Calculated properties

We ran r2SCAN with HSE06 band edges on W vacancy in Ag2W2O7 (P-1) (site 2i at 0.23 0.25 0.72, in equilibrium with the phases into which the crystal would decompose) and found that its formation energy with Fermi level at valence band top (charge -1) is 5.40 eV, its formation energy with Fermi level at valence band top (charge -2) is 6.14 eV, its formation energy with Fermi level at valence band top (charge -3) is 8.74 eV and its formation energy with Fermi level at valence band top (charge -5) is 13.90 eV.
We ran HSE06 hybrid DFT on a vacant scandium site in orthorhombic BaCuScTe₂Se (Cmcm, no. 63) (remark: further charges may be stable) and found that its transition level above valence band (+1/-2) is 0.15 eV, its transition level below conduction band (+1/-2) is 0.86 eV, its transition level above valence band (-2/-3) is 0.42 eV and its transition level below conduction band (-2/-3) is 0.59 eV.
We ran r2SCAN+rVV10 on monoclinic Pt(NO₃)₂ (P2₁/c, no. 14) (at 300 K) and found that its lattice thermal conductivity within one 100 nm grain (a) is 1.6 W/(m K), its lattice thermal conductivity within one 100 nm grain (b) is 3.1 W/(m K) and its lattice thermal conductivity within one 100 nm grain (c) is 4.7 W/(m K).
We ran r2SCAN meta-GGA on orthorhombic Pt₄B (Ccce, no. 68) and found that its field gradient Vzz (Pt) is -9.73 ×10²¹ V/m² and its field gradient's asymmetry (Pt) is 0.81.
When hexagonal Ni₃In (P6₃/mmc, no. 194) is calculated with r2SCAN + SOC, the orbital moments (spins along b, Ni) is 0.030 μB.
We ran r2SCAN + SOC on tetragonal Y₂Fe₁₄B (P4₂/mnm, no. 136) and found that its magnetic anisotropy constant is 0.12 MJ/m³, its magnetic anisotropy energy is 0.012 meV per magnetic atom, its magnetic anisotropy field is 0.17 T, its magnetic hardness parameter is 0.23 and its bound on the energy product is 210 kJ/m³. Experimentally, it has a magnetic anisotropy constant of 1.1 MJ/m³ (298 K, effective K1).
When Mn on Zn's site in CdZnTe2 (I-42d) (in the growth that favours it most) is calculated with r2SCAN+rVV10 with HSE06 band edges, the formation energy with Fermi level at valence band top (charge +1) is 0.22 eV and the formation energy with Fermi level at valence band top (charge 0) is 0.08 eV.
We ran r2SCAN + SOC on MnPt6In (P4/mmm) and found that its magnetic anisotropy constant is 0.57 MJ/m³, its magnetic anisotropy energy is 0.44 meV per magnetic atom, its magnetic anisotropy field is 3.2 T, its magnetic hardness parameter is 1.89 and its bound on the energy product is 39 kJ/m³.
We ran r2SCAN meta-GGA on cubic ScZrFeIr (F-43m, no. 216) and found that its mean spins by Hirshfeld partitioning (Fe) is 1.47 μB.
When the 197Au Mössbauer spectrum of trigonal Ca₃Au₂As (P-3m1, no. 164) is calculated with r2SCAN meta-GGA, the quadrupole splitting (Au) is -0.14 mm/s, the field gradient Vzz (Au) is -1.36 ×10²¹ V/m² and the field gradient's asymmetry (Au) is 0.00.
When SrIrGa2 (Pmmn) is calculated with r2SCAN meta-GGA, the field gradient Vzz (Ir) is 6.74 ×10²¹ V/m² and the field gradient's asymmetry (Ir) is 0.28.
When the 193Ir Mössbauer spectrum of orthorhombic Mg₂NiIrAs₂ (Ibam, no. 72) is calculated with r2SCAN meta-GGA, the quadrupole splitting (Ir) is -0.88 mm/s, the field gradient Vzz (Ir) is -5.68 ×10²¹ V/m² and the field gradient's asymmetry (Ir) is 0.21.
We ran r2SCAN + SOC on CaFe2As2 (I4/mmm) and found that its orbital moments (spins along [1 −1 0], Fe) is 0.068 μB and its orbital moments (spins along c, Fe) is 0.066 μB.
When tetragonal Ni₄In (I4/m, no. 87) is calculated with r2SCAN meta-GGA, the Curie temperature is 145 K.
When monoclinic Ca₃Ir₂Si₄ (C2/m, no. 12) is calculated with r2SCAN meta-GGA, the field gradient Vzz (Ir) is -12.9 ×10²¹ V/m², the field gradient's asymmetry (Ir) is 0.67, the quadrupole coupling size (Ir) is 254 MHz and the highest NQR line (Ir) is 136 MHz.
When holes in tetragonal Ba(OH)Br·2H₂O (P4/nmm, no. 129) is calculated with HSE06 + SOC, the Seebeck coefficient at 900 K (doping 1e+18 per cm³) is 790 μV/K, the Seebeck coefficient at 900 K (doping 1e+19 per cm³) is 592 μV/K, the Seebeck coefficient at 900 K (doping 1e+20 per cm³) is 394 μV/K and the Seebeck coefficient at 900 K (doping 1e+21 per cm³) is 197 μV/K.
We ran r2SCAN + SOC on tetragonal HfMnRhPt (I-4m2, no. 119) and found that its orbital moments (spins along c, Mn) is 0.015 μB, its orbital moments (spins along c, Rh) is 0.028 μB, its orbital moments (spins along c, Pt) is 0.030 μB and its orbital moments (spins along a, Mn) is 0.013 μB.
When orthorhombic SbF₃ (Ama2, no. 40) is calculated with revTPSS, the volume is 17.6 Å³ per atom. Experimentally, it has a volume of 16.76 Å³/atom (diffraction).
When antimony at the tin position in orthorhombic Sr₂SnO₄ (Cmce, no. 64) (in the growth that favours it most) is calculated with r2SCAN with HSE06 band edges (remark: further charges may be stable), the formation energy with Fermi level in mid gap is -0.68 eV.
When triclinic Rb₄CuSi₂O₇ (P-1, no. 2) (at 300 K) is calculated with r2SCAN meta-GGA, the lattice thermal conductivity is 1.3 W/(m K) and the heat capacity weighted anharmonic linewidth percent of frequency is 4.1.
We ran r2SCAN+rVV10 on trigonal SrPbHgCl₆ (P-31c, no. 163) and found that its field gradient Vzz (Hg) is 0.072 ×10²¹ V/m², its field gradient's asymmetry (Hg) is 0.00, its quadrupole coupling size (Hg) is 0.671 MHz and its highest NQR line (Hg) is 0.335 MHz.
When electrons in trigonal ordered MoTe₀.₅SeS₀.₅ (P3m1, no. 156) is calculated with r2SCAN + SOC (remark: The undoped crystal's own electrons and holes change the coefficient by 10 μV/K or more up to 10²⁰ per cm³ at 300 K, up to 10²⁰ at 600 K and up to 10²⁰ at 900 K, and the second set's often at heavier doping and lower temperature too. Those values, of which some even have their sign reversed, hang on the overlap, and on giving electrons and holes the same relaxation time. r2SCAN can close a real gap. HSE06 gives these bands no gap), the Seebeck coefficient at 600 K (doping 1e+19 per cm³) is 7 μV/K and the Seebeck coefficient at 600 K (doping 1e+21 per cm³) is -19 μV/K.
We ran GW (G0W0@r2SCAN) on tetragonal BaCuSeF (P4/nmm, no. 129) and found that its calculated least direct gap is 2.91 eV, its quasiparticle weight at valence top is 0.73, its quasiparticle weight at conduction bottom is 0.80, its calculated band gap with spin-orbit coupling is 2.86 eV and its calculated least direct gap with spin-orbit coupling is 2.86 eV. In the lab, BaCuSeF (P4/nmm) shows a band gap of 3.0 eV (P4/nmm, 298 K, bulk, undoped).
When I41/a NbO2(100) on Fm-3m PbSe(110) is calculated with r2SCAN+rVV10 with HSE06 band edges (remark: this method missed its lab check), the conduction offset (film less substrate) is 0.74 eV.
We ran r2SCAN meta-GGA on Ti₀.₇Al₀.₃O₁.₈₅ on InGaP₂ (remark: a learned potential made the glass; this method failed its lab check) and found that its insulator density is 3.023 g/cm³ and its insulator's optical permittivity is 3.773.
When tetragonal HfZrAg₃ (P4/nmm, no. 129) is calculated with r2SCAN meta-GGA, the electrons outside the atoms per formula unit is 0.04.
When hexagonal Mg₂IrAl (P6₃/mmc, no. 194) is calculated with r2SCAN meta-GGA, the field gradient Vzz (Ir) is -8.74 ×10²¹ V/m² and the field gradient's asymmetry (Ir) is 0.00.
When monoclinic Ca₂PaIr₂ (C2/c, no. 15) is calculated with r2SCAN meta-GGA, the field gradient Vzz (Ir) is 18.8 ×10²¹ V/m² and the field gradient's asymmetry (Ir) is 0.87.
We ran r2SCAN+rVV10 with HSE06 band edges on a film of Ba₂NF (10-14) (R-3m) on AlInP₂ (001) (P-4m2) [zincblende (100)] (remark: this method missed its lab check) and found that its valence offset (film less substrate) is 0.07 eV and its conduction offset (film less substrate) is -0.28 eV.
When orthorhombic Nb₃V (Cmcm, no. 63) is calculated with r2SCAN + SOC, the orbital moments (spins along [0 −0.77 1], V) is -0.046 μB and the orbital moments (spins along [0 0.16 1], V) is -0.048 μB.
We ran r2SCAN+rVV10 with HSE06 band edges on a film of InGaZnO₄ (11-20) (R3m) on Bi₂Te₃ (0001) (R-3m) and found that its valence offset (film less substrate) is -1.28 eV and its conduction offset (film less substrate) is 1.62 eV.
When tetragonal Nb₂FePd₉ (P4/mmm, no. 123) is calculated with r2SCAN meta-GGA, the field gradient Vzz (Nb) is 0.78 ×10²¹ V/m², the field gradient's asymmetry (Nb) is 0.66, the quadrupole coupling size (Nb) is 6.06 MHz, the highest NQR line (Nb) is 0.973 MHz, the field gradient Vzz (Fe) is 13.2 ×10²¹ V/m² and the field gradient's asymmetry (Fe) is 0.08.